With SevenNet-0 (machine-learned potential), we obtain for AuAl [R-3m] a lowest q = 0 optical phonon frequency ν_opt (minus sign if imaginary) of 146.3 cm⁻¹. Calculations on Mg2SSe [P3m1] with revPBE yield an atomic volume of 25.5 Å^3/atom. Calculations on ScGaAl2N4 [Cm] (+2.4% biaxial strain in the (010) plane) with PBE yield an atomic volume of 12.3 Å^3/atom. Calculations on Li2AuAsTe4 [P-42m] (-2.4% biaxial strain in the (110) plane) with SevenNet-0 (machine-learned potential) yield a strain energy per atom of 1.879 meV per atom and a half-trace of the in-plane stress tensor (compression negative) of -0.421 GPa. Calculations on a nanosheet of tantalum disulfide (on the lattice of TaSe2) with PBEsol yield an electronic density of states near the Fermi level (within about 0.2 eV) of 0.575 states/eV per atom. With LDA, we obtain for Co2RuSi6 [P-3m1] a formation enthalpy of -0.52 eV atom⁻¹. With PW91, we obtain for a nanosheet of molybdenum disulfide a calculated band gap E_g of 1.59 eV. Calculations on Al2CuNi [P4/mmm] with PBE yield an electronic density of states near the Fermi level (within about 0.2 eV) of 0.235 states/eV per atom, a shear modulus (VRH average) of 62.41 GPa, a Young's modulus (Voigt–Reuss–Hill average) of 162.8 GPa, an elastic stiffness c11 of 178.6 GPa, an elastic stiffness c12 of 120.1 GPa and an elastic stiffness c13 of 119.8 GPa. Calculations on PtSSe [C2] with r²SCAN (remark: doubtful: it includes the strain energy of another functional's geometry) yield a ΔE relative to the P3m1 configuration of -7.918 meV per atom. With PET-OMAD-S (machine-learned potential), we obtain for δ-SnAu [P63/mmc] (-2% uniaxial strain along [1-100]) an atomic volume of 22.4 Å^3/atom. Measurements on unstrained SnAu (P63/mmc) find a volume of 22.35 Å³/atom (diffraction). Calculations on HfSnO4 [P21/c] with HSE06@PBE yield a calculated minimum direct band gap of 4.364 eV. With r2SCAN+D3(BJ), we obtain for germanium carbide [P63/mmc] (started as NiAs type) a formation enthalpy of 1.34 eV atom⁻¹.